Q: What does DFT (PBEsol) give for monoclinic Cs2I3Br [Cm, monoclinic]?
A: The volume is 52 Å³ per atom.

Task: estimate the DFT (r2SCAN) result for orthorhombic MnNiFe6Co6 [Amm2, orthorhombic].
Answer: volume 11 Å³ per atom

Task: estimate the GAM result for tetragonal Sr2RhAuC [P4/mmm, tetragonal].
Answer: volume 24 Å³ per atom

Task: estimate the DFT (PBEsol) result for orthorhombic TiTaCr [Imma, orthorhombic].
Answer: volume 15 Å³ per atom

Task: estimate the r2SCAN+D3(BJ) result for monoclinic V3Te4Se2 [Cm, monoclinic].
Answer: volume 23 Å³ per atom

Task: estimate the rigid-ion Morse (force field) result for monoclinic Sr5CaO6 [C2/m, monoclinic].
Answer: volume 16 Å³ per atom

Q: What does DFT (r2SCAN) give for rhombohedral RuPtAl4 [R-3m, rhombohedral]?
A: The volume is 17 Å³ per atom.

Task: estimate the PET-OMat-S (machine-learned potential) result for tetragonal Au2In [I4/mcm, tetragonal].
Answer: volume 22 Å³ per atom

Q: What does DFT (r2SCAN) give for tetragonal Pt2Cu3 [P4_2/m, tetragonal]?
A: The volume is 13 Å³ per atom.

Task: estimate the DFT (r2SCAN) result for Fe13In2Ga [Amm2].
Answer: volume 13 Å³ per atom

Task: estimate the MACE-MPA-0 (machine-learned potential) result for hexagonal Sc2GeTe [P6_3/mmc, hexagonal].
Answer: volume 23 Å³ per atom

Task: estimate the DFT (r2SCAN) result for orthorhombic In2NSb [Pmc2_1, orthorhombic].
Answer: volume 24 Å³ per atom

Q: What does MACE-MPA-0 (machine-learned potential) give for monoclinic Ba2Ca2Sn2As3P [Cm, monoclinic]?
A: The volume is 30 Å³ per atom.

Q: What does rigid-ion Morse (force field) give for tetragonal Mg5ZnO6 [P-4m2, tetragonal]?
A: The volume is 15 Å³ per atom.

Q: What does hybrid DFT (HSE06) give for ScRuC2 [P4/nmm]?
A: The volume is 12 Å³ per atom.

Q: What does DFT (PBEsol) give for monoclinic LaY5As5P [Cm, monoclinic]?
A: The volume is 24 Å³ per atom.

Q: What does DFT (r2SCAN) give for Y3ScSb3Te [Amm2]?
A: The volume is 29 Å³ per atom.

Q: What does DFT (r2SCAN) give for trigonal PdAuNiSn2 [P3m1, trigonal]?
A: The volume is 18 Å³ per atom.

Task: estimate the DFT (r2SCAN) result for Mg3Ir2PdIn3 [P-62m].
Answer: volume 18 Å³ per atom

Q: What does SevenNet-l3i5 (machine-learned potential) give for rhombohedral NaF3 [R-3m, rhombohedral]?
A: The volume is 16 Å³ per atom.

Task: estimate the optB88-vdW result for monoclinic Hf2NbTe6 [C2/m, monoclinic].
Answer: volume 31 Å³ per atom

Task: estimate the DFT (r2SCAN) result for orthorhombic Ca2VO4 [Pbam, orthorhombic].
Answer: volume 12 Å³ per atom

Task: estimate the PET-OMat-S (machine-learned potential) result for L12 Fe3Ga [Pm-3m, cubic].
Answer: volume 12 Å³ per atom
When it is measured, the volume is 12.45 Å³/atom (diffraction).

Q: What does PET-OMat-S+D3(BJ) (machine-learned potential) give for monoclinic Ba2Li2HfS5 [C2/m, monoclinic]?
A: The volume is 22 Å³ per atom.

Task: estimate the DFT (r2SCAN) result for orthorhombic Y2SbO2 [Fmmm, orthorhombic].
Answer: volume 20 Å³ per atom

Task: estimate the DFT (r2SCAN) result for hexagonal CsNiBr3 (cesium nickel bromide) [P6_3/mmc, hexagonal].
Answer: volume 31 Å³ per atom
In the lab, it shows a volume of 29.66 Å³/atom (100 K, diffraction).

Q: What does DFT (PBEsol) give for tetragonal NiAu4 [I4/m, tetragonal]?
A: The volume is 16 Å³ per atom.

Task: estimate the PET-OMat-S (machine-learned potential) result for trigonal Cu3Ru3Ir2 [P-3m1, trigonal].
Answer: volume 13 Å³ per atom

Q: What does DFT (PBEsol) give for orthorhombic MgAuO2 [Cmmm, orthorhombic]?
A: The volume is 12 Å³ per atom.

Task: estimate the SevenNet-0+D3(BJ) (machine-learned potential) result for orthorhombic BaYNO [Pca2_1, orthorhombic].
Answer: volume 21 Å³ per atom

Q: What does SG4 give for hexagonal IrB3 [P-6m2, hexagonal]?
A: The volume is 8 Å³ per atom.

Task: estimate the r2SCAN+rVV10 result for tetragonal Y3Pt2Ni [P4/mmm, tetragonal].
Answer: volume 20 Å³ per atom